According to PET-OMat-S (machine-learned potential), EuGeN2 [P3m1] (-1% biaxial strain in the (0001) plane) has a V/N of 16.1 Å³ per atom. At the DFT (r2SCAN) level, Li2SrSnS4 [I-42m] (at 2 GPa) shows a static dielectric constant of 9.4. At the DFT-PBEsol level, NbWMo2 [Pm] (-2% biaxial strain in the (001) plane) shows a V/N of 15.6 Å³ per atom. At the hybrid DFT (HSE06) level, WHfO4 [Pnc2] shows a calculated band gap of 0.00 eV. According to revPBE, SrHfP2 [R-3m] (at 2 GPa) has a density of electronic states g(E) within roughly 0.2 eV on either side of the Fermi level of 0.136 states/eV per atom. According to PW91, CdZnO2 [P3m1] (+0.75% biaxial strain in the (0001) plane) (remark: doubtful: the gap is so narrow that the bands may be crossed or inverted) has a calculated lowest direct band-gap energy E_dir of 0.071 eV. At the DFT-PBE level, Ga3Pb2S2 [R-3m] shows a calculated band gap of 0.00 eV. At the DFT-PBE level, TaNbO5 [Pm] (+2% biaxial strain in the (010) plane) shows a strain energy per atom of 14.59 meV per atom and a mean biaxial stress (tension positive) of 7.612 GPa. According to TPSS, HfTiN2 [P-6m2] (remark: doubtful: it includes the strain energy of another functional's geometry) has a formation energy per atom of -1.74 eV per atom. According to BLYP, cubic cadmium sulphide [F-43m] has a Hill-averaged Poisson ratio of 0.332, a polycrystalline P-wave velocity of 4.025 km/s, a transverse wave speed c_T in a polycrystalline solid of 2.018 km/s and a Debye temperature from elastic constants of 222.9 K. Measurements on CdS (P63mc) find a Poisson's ratio of 0.364 (isotropic average of measured elastic constants). Measurements on CdS (hexagonal, point group 6mm, P63mc) find a longitudinal speed of sound of 4500 m/s (single crystal, extensional mode). Measurements on CdS (wurtzite, P63mc) find a transverse speed of sound of 1.84 km/s and a Debye temperature of 219.32 K (from elastic constants). According to BLYP, La2YAlO6 [P4/mmm] has a CBM effective mass of 0.96 mₑ. According to EAM (force field), cubic Laves phase Au2Pb (+1.2% biaxial strain in the (110) plane) has a V/N of 21.3 Å³ per atom. Experiment gives unstrained Au2Pb (Fd-3m) a volume of 20.75 Å³/atom (diffraction).